First-principles data

| crystal | space group | case | functional | remark | result | measured |
|---|---|---|---|---|---|---|
| orthorhombic YFeO₃ | - | at the r2SCAN+U geometry | r2SCAN0 | - | theoretical band gap 5.13 eV | band gap = 2.6 eV (n-type electrode) |
| Na2Ti2Sb2O | I4/mmm | - | DFT-PBE | - | lattice constant a 4.152 Å; lattice constant c 16.824 Å | a = 4.16, c = 16.558 Å (anti-K2NiF4 type, 150 K, powder neutron diffraction) |
| szomolnokite (FeSO₄·H₂O) | C2/c, #15 | - | revTPSS | - | elastic constant C33 59.1 GPa; elastic constant C44 22.3 GPa; elastic constant C66 29.4 GPa | - |
| Pd₂ZrSn | Fm-3m, #225 | - | vdW-DF3-opt2 | - | lattice constant a 6.587 Å | a = 6.561 Å (cubic MnCu2Al-type full Heusler, 300 K, powder XRD) |
| tetragonal WSi₂ | I4/mmm, #139 | - | LAK | - | elastic constant C33 586 GPa; elastic constant C44 215 GPa; elastic constant C66 211 GPa | C33 = 552.3 GPa, C44 = 211.6 GPa, C66 = 217.5 GPa |
| cubic BaZrO3 | Pm-3m | - | DFT-r2SCAN | - | electronic permittivity 4.47 | electronic permittivity = 4 |
| rock-salt NaBr | Fm-3m, #225 | - | r2SCAN+D3 | - | static dielectric constant 5.7 | static permittivity = 5.78 (4.2 K) |
| Li₂Pt₃B | P4₃32, #212 | - | B3LYP | - | lattice constant a 6.879 Å | a = 6.755 Å (filled β-Mn type) |
| Sr₂SnSe₅ | P2₁2₁2, #18 | - | HSE06+D3 | - | volume 25.7 Å³ per atom | volume = 26.99 Å³/atom (293 K, diffraction) |
| β-GaS | P63/mmc | - | BLYP | it relaxed far from the starting structure | formation energy -0.69 eV per atom | formation enthalpy = -46.4 kcal/mol (298 K, combustion calorimetry) |
| perovskite KZnF₃ | Pm-3m, #221 | structure relaxed at the r²SCAN level | AFQMC | in a supercell of 5 atoms, carried to the infinite crystal by the RPA | volume 13.3 Å³ per atom | volume = 13.29 Å³/atom (diffraction) |
| spinel MnFe₂O₄ | Fd-3m, #227 | at the r2SCAN+U geometry | G₀W₀@HSE06 | - | theoretical band gap 2.36 eV | MnFe2O4 (Fd-3m): band gap = 1.5 eV (nanostructure, 6 nm, diffuse reflectance) |
| tetragonal Mn2Sb | P4/nmm | - | RPBE | - | lattice constant a 4.000 Å; lattice constant c 6.583 Å | a = 4.078, c = 6.557 Å (Cu2Sb type) |
| distorted inverse spinel LiCuVO₄ | - | - | r2SCAN+D4 | - | spin moment of Cu 0.67 μB | ordered moment = 0.31 μB (orthorhombically distorted inverse spinel, single crystal, for Cu, elastic neutron diffraction) |
| LaV2Al20 | Fd-3m | - | revPBE+D3 | - | volume 15.9 Å³ per atom | volume = 16.99 Å³/atom (diffraction) |
| Ba₄Ge₃S₉Cl₂ | P6₃, #173 | - | DFT-PBEsol | - | formation energy -1.42 eV per atom | - |